Computed values

r2SCAN meta-GGA run on IrCo2Ni, (100)-oriented film, ~10 Å thick ({100} of the parent tetragonal lattice) finished: vacuum work function = 4.68 eV
DFT (PBE) run on HfZrTa2Nb2N6 in #8 finished: crystal density = 11.24 g cm⁻³, nearest-neighbor distance averaged over all atoms = 2.203 Å, lattice parameter a = 12.29 Å, cell length b = 3.036 Å, cell length c = 7.658 Å, angle between the a and c axes of the conventional cell = 111.2 °
SevenNet-0+D3(BJ) (machine-learned potential) run on 3R-molybdenum disulfide, ultrathin sheet, 3 monolayers finished: cleavage energy E_cl = 0.51 J/m^2
DFT (PBEsol) run on GaAlS3 in #2, Li(i)^{0}, simulation box of 30 atoms finished: max. displacement of host atoms = 1.585 Å
vdW-DF-cx run on rocksalt rubidium chloride, (001) surface plane, 16.3 Å thin film finished: EA = 0.57 eV [measured: RbCl (Fm-3m): electron affinity = 0.5 eV (film, photoelectric yield with synchrotron radiation)]
DFT (PBE) run on Bi4S3Te3, As substituting for S (3-fold site) in a sheet, 1 in 6 finished: substitutional energy = 1.49 eV
PBE+D3(BJ) run on LaYC2I2 in #8 finished: D(E) averaged from about 0.2 eV below to about 0.2 eV above E_F = 0.298 states/eV per atom
DFT (PBE) run on corundum-type indium oxide, (0001) surface plane, 7.4 Å thin film finished: surface energy γ = 0.97 J/m^2
DFT (PBE) run on PtPdGe2 in #31, (010) surface plane, 5.7 Å thin film finished: D(E) averaged from about 0.2 eV below to about 0.2 eV above E_F = 0.499 states/eV per atom
DFT-LDA run on alpha′-Ag3In in Pm-3m, Cd substituting for Ag, 1 in 24 (remark: doubtful: it includes the strain energy of another functional's geometry) finished: substitutional energy = 0.01 eV
DFT (PBEsol) run on Ag3Zn in #221 finished: D(E) averaged from about 0.2 eV below to about 0.2 eV above E_F = 0.269 states/eV per atom, average band velocity magnitude at E_F = 12.32 10⁵ m/s
DFT (PBEsol) run on SnGe2 in #156 finished: D(E) averaged from about 0.4 eV below to about 0.4 eV above E_F = 0.088 states/eV per atom